Compound	Space group	Case	lab value	Functional	Calculated lowest direct band-gap energy E$_{dir}$ [eV]
tetragonal O2 Ti1	P4$_2$/nmc	at the lattice parameters of ZrO$_2$	unstrained O2 Ti1 (anatase, I41/amd): smallest direct gap = 3.5 eV	GW (G₀W₀@LDA)	3.183
14H-SiC	-	ε$_{biax}$ = +1.6% in the (0001) plane	unstrained SiC (3C, F-43m): smallest direct gap = 5.8 eV (X5v-X1c critical point transition, assigned with band calculation, reflectivity)	PBE0@PBE	4.574
hexagonal S1 Se1 W1	P$\bar{6}$m2	ε$_{biax}$ = +3% in the (0001) plane	S1 Se1 W1 (alloy, P63/mmc): optical gap = 1.77 eV (1 layer, micro-photoluminescence peak)	PBE0@PBE	2.220
NaCl-type CsI	-	ε$_{biax}$ = -3% in the (001) plane	unstrained CsI (Pm-3m): band gap = 6.2 eV	PBEsol	3.985